Simulation summary

Q: What does PBE+D3 give for TlGaSeTe (space group P-6m2) (at 1 GPa)?
A: The computed band-gap energy is 0.00 eV.

Q: What does PET-OMat-S+D3(BJ) (machine-learned potential) give for LaLuTa2O8 (space group No. 5) (-1% biaxial strain in the (001) plane)?
A: The atomic volume is 12.6 Å3/atom.

Task: estimate the LDA result for FeCoC2O6 (space group R-3) (-2.4% biaxial strain in the (0001) plane).
Answer: total magnetic moment per atom 0.70 μ_B/atom

Q: What does HSE06@PBE give for vacancy-ordered double perovskite cesium hexachlorotellurate(IV) (+1% biaxial strain in the (001) plane)?
A: The computed band-gap energy is 3.46 eV.
Experimentally, unstrained Cs2TeCl6 (Fm-3m) has an optical gap of 3.15 eV (powder, 300 K, UV-vis absorption).

Task: estimate the PBE result for Ni5Te8 (space group No. 164).
Answer: lattice constant a 7.848 angstrom, c 5.338 angstrom, crystal density 7.665 g/cm3, mean nearest-neighbor separation 2.614 angstrom, shortest Te nearest-neighbour distance 2.607 angstrom and largest Te–ligand distance in the first coordination shell 2.662 angstrom

Task: estimate the LDA result for NbWS2Se2 (space group P3m1).
Answer: DOS within ~0.2 eV of EF 0.468 states/eV per atom

Task: estimate the r2SCAN result for Ga4P2AsSb (space group No. 82) (+1.6% biaxial strain in the (110) plane).
Answer: computed lowest direct bandgap 0.979 eV

Task: estimate the PBE result for HfMn5O6 (space group No. 174) (remark: not the ground state).
Answer: computed band-gap energy 0.00 eV

Q: What does MACE-MPA-0 (machine-learned potential) give for Li2Sr2Mg2O5 (space group P-3m1)?
A: The atomic volume is 12.1 Å3/atom.

Task: estimate the r2SCAN result for Fe2P-type dipalladium silicide (at 5 GPa).
Answer: DOS within ~0.2 eV of EF 0.213 states/eV per atom

Q: What does RPBE give for Ti2GeO (space group No. 65) (remark: doubtful: it includes the strain energy of another functional's geometry)?
A: The heat of formation is -1.10 eV/atom.

Task: estimate the PBEsol result for InAlO3 (space group Pm-3m).
Answer: heat of formation -1.92 eV/atom

Q: What does PBEsol give for SrMnOTe (space group No. 63)?
A: The total magnetic moment per atom is 0.93 μ_B/atom.

Q: What does PBE give for BaSrHf2O6 (space group No. 225)?
A: The heat of formation is -3.46 eV/atom.

Q: What does PBEsol give for Ti3SiO8 (space group No. 12) (on the lattice of Ge3SiO8)?
A: The reciprocal of the direction-averaged inverse hole effective mass is 2.012 m0.

Q: What does PBE give for La2TiGaO6 (space group No. 123)?
A: The total magnetic moment per atom is 0.06 μ_B/atom.

Q: What does PBEsol give for HfZr3S8 (space group No. 1)?
A: The atomic volume is 19.7 Å3/atom.

Q: What does PBEsol give for a freestanding sheet of Hf4S5Te2Se (remark: doubtful)?
A: The DOS within ~0.2 eV of EF is 0.081 states/eV per atom.

Q: What does MACE-MPA-0 (machine-learned potential) give for Nb3HfO8 (space group Imm2)?
A: The heat of formation is -2.85 eV/atom.

Q: What does PBE give for gadolinium orthovanadate (GdVO4) (space group No. 141) (+2% biaxial strain in the (110) plane)?
A: The electron band mass is 1.11 m0.

Task: estimate the PBE result for Sr2ZrTiO6 (space group No. 123).
Answer: electron band mass 0.63 m0

Task: estimate the PBE0@PBE result for AlGaSnO5 (space group P2/m).
Answer: computed lowest direct bandgap 4.550 eV

Task: estimate the PBE result for Dy2La5Ni2Bi (space group P4/mbm).
Answer: atomic volume 30.2 Å3/atom

Q: What does PBEsol give for defect chalcopyrite zinc selenogallate (+2% biaxial strain in the (001) plane)?
A: The reciprocal of the direction-averaged inverse hole effective mass is 0.291 m0, the total energy per atom referenced to zero strain is 3.067 meV per atom and the mean biaxial stress (tension positive) is 1.098 GPa.